Computed values

When Al2 Ir3 Mn3 Ta3 Tl1 in Imm2 ((001) biaxial strain, ε = -1.5%) is calculated with PBEsol (remark: without LO-TO splitting), the highest-frequency Γ mode without LO–TO splitting is 335 cm⁻¹. We ran PET-MAD-S 1.6 (machine-learned potential) on In4SSe5 in C2/m (remark: without LO-TO splitting) and found that its highest-frequency Γ mode without LO–TO splitting is 227 cm⁻¹. We ran r2SCAN on calcium disilicide (CaSi2) in P4332 (remark: without LO-TO splitting) and found that its highest-frequency Γ mode without LO–TO splitting is 457 cm⁻¹. When CaSi2 (layered Zintl phase, R-3m) is measured, the highest zone-centre phonon is 415 cm⁻¹ (powder, Raman spectroscopy). We ran PBEsol on Ag3 I5 In2 in C2/m (remark: without LO-TO splitting) and found that its highest-frequency Γ mode without LO–TO splitting is 152 cm⁻¹.